BK2NaP2 (space group C2/m)
functional: PBEsol
a: 12.43 angstrom
length of lattice vector b: 4.936 angstrom
lattice parameter c: 11.93 angstrom
volumetric mass density: 1.829 g cm⁻³
⟨dNN⟩: 2.417 angstrom
lattice parameter β (conventional cell): 120.4 °
measured: a = 12.561, b = 5.003, c = 12.092 Å (diffraction, on the paper's own axes)

Co2ScTi (space group P4/mmm)
functional: PBEsol
a: 2.985 angstrom
lattice parameter c: 6.135 angstrom

La2PdCu3As4 (space group P-4m2)
functional: r2SCAN
a: 4.364 angstrom
lattice parameter c: 9.821 angstrom

CoNiCuAl3 (space group P4mm)
functional: PBEsol
a: 2.865 angstrom
lattice parameter c: 8.725 angstrom
volumetric mass density: 6.075 g cm⁻³
⟨dNN⟩: 2.473 angstrom
separation of the closest pair of atoms: 2.440 angstrom

Mo2P3 (space group P-6m2)
functional: r2SCAN
a: 3.311 angstrom
lattice parameter c: 8.203 angstrom

BaLa2Te4 (space group Cmcm), Sb replacing Te (next to 2 Ba and 2 La), 1 in 16
functional: HSE06
a: 4.635 angstrom
length of lattice vector b: 15.21 angstrom
lattice parameter c: 15.84 angstrom
average distance from the dopant site to its 4 nearest neighbors: 3.376 angstrom
relative change in volume per atom: 0.338 %

Rh3Ti (space group Pm-3m), Mn replacing Ti, 1 in 8
functional: r2SCAN
a: 3.819 angstrom
average distance from the dopant site to its 12 nearest neighbors: 2.697 angstrom
relative change in volume per atom: -0.110 %

C3MoTi2W (space group P1), Ta replacing Mo, 1 in 4
functional: r2SCAN
a: 3.050 angstrom
length of lattice vector b: 5.264 angstrom
lattice parameter c: 5.268 angstrom
average distance from the dopant site to its 4 nearest neighbors: 2.143 angstrom
relative change in volume per atom: 0.620 %

Ca2AuNi3Ge4 (space group P-4m2)
functional: r2SCAN
a: 4.160 angstrom
lattice parameter c: 9.837 angstrom

GeSe2SnY4 (space group I-4m2)
functional: r2SCAN
a: 5.929 angstrom
lattice parameter c: 11.90 angstrom

AgBa2In2 (space group C2/m), Cd replacing In (3-fold site), 1 in 12
functional: r2SCAN
a: 12.79 angstrom
length of lattice vector b: 5.326 angstrom
lattice parameter c: 10.31 angstrom
average distance from the dopant site to its 3 nearest neighbors: 2.911 angstrom
relative change in volume per atom: -0.352 %

AuIn3Ni6Sn2 (space group Pmm2), Si replacing Sn (site 1 of 2), 1 in 4
functional: r2SCAN
a: 4.255 angstrom
length of lattice vector b: 5.168 angstrom
lattice parameter c: 8.975 angstrom
average distance from the dopant site to its 6 nearest neighbors: 2.464 angstrom
relative change in volume per atom: -2.164 %

Al4Zr5 (space group P6_3/mcm)
functional: r2SCAN
a: 8.436 angstrom
lattice parameter c: 5.793 angstrom
measured: a = 8.447, c = 5.81 Å

Cu3GaIn2Se6 (space group C2), Mn replacing Cu (site 2 of 4), 1 in 6
functional: r2SCAN
a: 8.164 angstrom
length of lattice vector b: 11.62 angstrom
lattice parameter c: 12.96 angstrom
average distance from the dopant site to its 4 nearest neighbors: 2.540 angstrom
relative change in volume per atom: 2.875 %

CoIrLa6Pt2 (space group R3), Sr replacing La (site 2 of 2), 1 in 24
functional: r2SCAN
a: 7.273 angstrom
lattice parameter c: 20.01 angstrom
average distance from the dopant site to its 4 nearest neighbors: 3.101 angstrom
relative change in volume per atom: 0.162 %

Al4Ir3Rh (space group I4/mmm), Zn replacing Al, 1 in 16
functional: r2SCAN
a: 4.226 angstrom
lattice parameter c: 11.96 angstrom
average distance from the dopant site to its 8 nearest neighbors: 2.606 angstrom
relative change in volume per atom: -0.094 %

ordered CdSe0.75Te0.25 (space group Pc), I replacing Te, 1 in 4
functional: r2SCAN
a: 8.487 angstrom
length of lattice vector b: 7.699 angstrom
lattice parameter c: 8.467 angstrom
average distance from the dopant site to its 4 nearest neighbors: 3.052 angstrom
relative change in volume per atom: 1.749 %

C3Si2Ti (space group P3m1)
functional: r2SCAN
a: 3.146 angstrom
lattice parameter c: 7.868 angstrom

CHo2N2O2 (space group P-3m1)
functional: PBEsol
a: 3.680 angstrom
lattice parameter c: 8.086 angstrom
volumetric mass density: 7.039 g cm⁻³
⟨dNN⟩: 1.792 angstrom
average distance from N to the nearest atom: 1.233 angstrom

FeNbO4 (space group C2/m), S substituting for O (site 2 of 4), 1 in 24
functional: HSE06
remark: not the ground state
a: 12.53 angstrom
length of lattice vector b: 3.819 angstrom
lattice parameter c: 6.806 angstrom
average distance from the dopant site to its 2 nearest neighbors: 2.222 angstrom
relative change in volume per atom: 1.989 %

ordered Mg0.5Hg0.5S (space group I-42d), Cl replacing S, 1 in 16
functional: r2SCAN
a: 5.822 angstrom
lattice parameter c: 11.69 angstrom
average distance from the dopant site to its 4 nearest neighbors: 2.821 angstrom
relative change in volume per atom: 2.171 %

ZrGeO4 (space group I41/a), Li substituting for Zr, 1 in 8
functional: r2SCAN
a: 4.871 angstrom
lattice parameter c: 10.67 angstrom
average distance from the dopant site to its 8 nearest neighbors: 2.290 angstrom
relative change in volume per atom: 0.659 %

Fe2VW (space group P4/mmm)
functional: PBEsol
a: 2.742 angstrom
lattice parameter c: 6.382 angstrom
volumetric mass density: 11.99 g cm⁻³
⟨dNN⟩: 2.446 angstrom
separation of the closest pair of atoms: 2.376 angstrom

CrRu5 (space group Amm2)
functional: r2SCAN
a: 4.236 angstrom
length of lattice vector b: 2.694 angstrom
lattice parameter c: 13.91 angstrom
volumetric mass density: 11.66 g cm⁻³
⟨dNN⟩: 2.616 angstrom
Ru–neighbour distance averaged over the 12 closest atoms: 2.659 angstrom

Ba3Cr2S6 (space group R-3c), Sr replacing Ba, 1 in 12
functional: r2SCAN
remark: not the ground state
a: 11.86 angstrom
lattice parameter c: 12.88 angstrom
average distance from the dopant site to its 8 nearest neighbors: 3.162 angstrom
relative change in volume per atom: -0.756 %

Co4Fe3Ni5 (space group P2/m), Zn replacing Ni (site 1 of 3), 1 in 10
functional: r2SCAN
a: 4.985 angstrom
length of lattice vector b: 3.547 angstrom
lattice parameter c: 7.795 angstrom
average distance from the dopant site to its 12 nearest neighbors: 2.520 angstrom
relative change in volume per atom: 1.011 %

ordered Cd0.5Hg0.5S (space group Pna2_1), Se replacing S (site 2 of 2), 1 in 16
functional: r2SCAN
a: 7.258 angstrom
length of lattice vector b: 8.370 angstrom
lattice parameter c: 6.828 angstrom
average distance from the dopant site to its 4 nearest neighbors: 2.650 angstrom
relative change in volume per atom: 0.809 %

CrIr6Ru (space group P4/mmm), Co replacing Ir (site 1 of 2), 1 in 24
functional: r2SCAN
a: 5.393 angstrom
lattice parameter c: 3.814 angstrom
average distance from the dopant site to its 12 nearest neighbors: 2.682 angstrom
relative change in volume per atom: -0.552 %

benitoite-type BaO9Si4, Ge replacing Si (6-fold site), 1 in 8
functional: r2SCAN
a: 6.556 angstrom
lattice parameter c: 9.485 angstrom
average distance from the dopant site to its 6 nearest neighbors: 1.875 angstrom
relative change in volume per atom: 2.460 %

AgCuF6 (space group R-3)
functional: PBEsol
a: 5.243 angstrom
lattice parameter c: 13.53 angstrom
volumetric mass density: 4.414 g cm⁻³
⟨dNN⟩: 1.900 angstrom
separation of the closest pair of atoms: 1.880 angstrom

BrCs2I3Sn (space group Immm)
functional: r2SCAN
a: 5.851 angstrom
length of lattice vector b: 6.187 angstrom
lattice parameter c: 19.39 angstrom

Ca3N3Ta (space group Cmcm)
functional: HSE06
a: 8.734 angstrom
length of lattice vector b: 10.64 angstrom
lattice parameter c: 5.156 angstrom
volumetric mass density: 4.759 g cm⁻³
⟨dNN⟩: 2.156 angstrom
separation of the closest pair of atoms: 1.933 angstrom